pyrochlore gadolinium stannate, -1.5% (001) biaxial strain by rigid-ion Morse (force field) => volume 13.1 Å³ per atom
HgLa₂GeO₆ (P4/mmm) by WC => volume 13.6 Å³ per atom
potassium iodide (Pm-3m) by PBE => volume 40.8 Å³ per atom; vs measured: KI (Fm-3m): volume = 44.09 Å³/atom (diffraction)
AlLi (P-6m2) by PET-MAD-S 1.6 (machine-learned potential) => volume 16.1 Å³ per atom
PdNi (P-3m1), -1% (0001) biaxial strain by MACE-MPA-0 (machine-learned potential) => volume 13.2 Å³ per atom
kesterite CZTSe (I-4), +3% (100) biaxial strain by SevenNet-0 (machine-learned potential) => volume 24.3 Å³ per atom; vs measured: unstrained Cu2ZnSnSe4 (I-42m): volume = 22.93 Å³/atom (diffraction)
titanium ditelluride (Pa-3) by r²SCAN => volume 27.7 Å³ per atom; vs measured: TiTe2 (P-3m1): volume = 26.76 Å³/atom (diffraction)
Zn2Cr2Ta2O9 (C2) by PBE+U => volume 11.8 Å³ per atom
Sr<sub>2</sub>Pt<sub>5</sub>Cd<sub>5</sub> (P-6m2) by PET-OMat-S (machine-learned potential) => volume 21.8 Å³ per atom
In<sub>3</sub>GaP<sub>3</sub>Sb (Pm) by PET-MAD-S 1.6 (machine-learned potential) => volume 26.4 Å³ per atom
chalcopyrite copper indium diselenide by PBEsol => volume 24.1 Å³ per atom; vs measured: volume = 24.24 Å³/atom (diffraction)
ScInN2 (R-3m) by PBEsol => volume 11.9 Å³ per atom
α-Ti (P63/mmc), -1.6% biaxial strain in the (0001) plane by r²SCAN => volume 17.0 Å³ per atom; vs measured: unstrained Ti (P63/mmc): volume = 17.66 Å³/atom (diffraction)
zinc-blende cadmium selenide (F-43m) by PBEsol => volume 28.2 Å³ per atom; vs measured: CdSe (P63mc): volume = 28.05 Å³/atom (diffraction)
LaAl2B (P6222), -2% uniaxial strain along [11-20] by PBE => volume 18.7 Å³ per atom
rock-salt scandium nitride (Fm-3m), +2.4% (001) biaxial strain by PBEsol => volume 11.6 Å³ per atom; vs measured: unstrained ScN (Fm-3m): volume = 11.46 Å³/atom (diffraction)